Compound & Space group & Method & Maximum atom-resolved spin moment [μ_B] & measured \\
\hline
UAsTe & I4/mmm & HSE03 & 2.107 & ordered moment 1.59 μB (for U, at liquid helium temperature, by neutron diffraction) \\